At the r²SCAN level, LaY<sub>2</sub>H<sub>6</sub> (Immm, #71) shows a cell volume per atom of 13 Å3/atom.
According to r²SCAN, Rb<sub>3</sub>IrO<sub>4</sub> (I4/mmm, #139) has a cell volume per atom of 20 Å3/atom.
According to r2SCAN+rVV10, Ru<sub>3</sub>Se<sub>5</sub>F<sub>2</sub> (P2<sub>1</sub>, #4) has a cell volume per atom of 17 Å3/atom.
At the r²SCAN level, Mg<sub>2</sub>TaO<sub>4</sub> (Cc, #9) shows a cell volume per atom of 11 Å3/atom.
According to r2SCAN+U, K<sub>4</sub>Fe<sub>3</sub>GaO<sub>8</sub> (Cc, #9) has a cell volume per atom of 15 Å3/atom.
At the r²SCAN level, ZnGe<sub>2</sub>MoO<sub>8</sub> (P2, #3) shows a cell volume per atom of 10 Å3/atom.
According to r²SCAN, Cu<sub>2</sub>V<sub>6</sub>O<sub>15</sub> (C2/m, #12) has a cell volume per atom of 12 Å3/atom.
At the r2SCAN+rVV10 level, RuO<sub>3</sub> (Ama2, #40) shows a cell volume per atom of 14 Å3/atom.
According to r²SCAN, AlTa<sub>3</sub>N<sub>6</sub> (Cm, #8) has a cell volume per atom of 14 Å3/atom.
In the lab, MnPtSb (F-43m) shows a volume of 19.81 Å³/atom (diffraction). At the r²SCAN level, C1b MnPtSb shows a cell volume per atom of 20 Å3/atom.
At the r²SCAN level, Ti7B10C2 (R-3m) shows a cell volume per atom of 9 Å3/atom.
According to r²SCAN, CsSr<sub>4</sub>YAs<sub>4</sub> (Pmn2<sub>1</sub>, #31) has a cell volume per atom of 37 Å3/atom.
According to r2SCAN+U, CeReCl<sub>7</sub> (P4<sub>2</sub>/mmc, #131) has a cell volume per atom of 34 Å3/atom.
At the r2SCAN+rVV10 level, MgHBO2 (C2) shows a cell volume per atom of 15 Å3/atom.
According to r2SCAN+U, La<sub>2</sub>NiInO<sub>6</sub> (P6<sub>3</sub>/mcm, #193) has a cell volume per atom of 16 Å3/atom.
According to r2SCAN+U, La<sub>2</sub>CuFeO<sub>5</sub> (P-6m2, #187) has a cell volume per atom of 16 Å3/atom.
At the r2SCAN+rVV10 level, Ir<sub>3</sub>BSb (P-1, #2) shows a cell volume per atom of 16 Å3/atom.
According to r2SCAN+rVV10, CsLiMn<sub>2</sub>P<sub>2</sub> (P4/nmm, #129) has a cell volume per atom of 21 Å3/atom.
According to r²SCAN, BeCN2 (Pbcm) has a cell volume per atom of 9 Å3/atom.
At the GGA-PBEsol level, AlNb<sub>2</sub>O<sub>6</sub> (P4<sub>2</sub>/mnm, #136) shows a cell volume per atom of 11 Å3/atom.
According to r²SCAN, SrNb (Pbcm, #57) has a cell volume per atom of 36 Å3/atom.
According to r2SCAN+rVV10, Ti<sub>2</sub>Nb<sub>7</sub>WSe<sub>16</sub> (P-6m2, #187) has a cell volume per atom of 21 Å3/atom.
According to r2SCAN+D4, C<sub>20</sub>H<sub>2</sub>O<sub>10</sub>N<sub>20</sub>Se<sub>18</sub> (P-1, #2) has a cell volume per atom of 16 Å3/atom.
At the r²SCAN level, Ca<sub>2</sub>TaVO<sub>6</sub> (P2<sub>1</sub>/c, #14) shows a cell volume per atom of 12 Å3/atom.